Simulation summary

We ran r²SCAN on trigonal Mg$_2$O$_7$V$_2$ (space group P-31m) and found that its volume is 14 A^3/atom. Experimentally, Mg2O7V2 (P-1) has a volume of 12.13 Å³/atom (diffraction).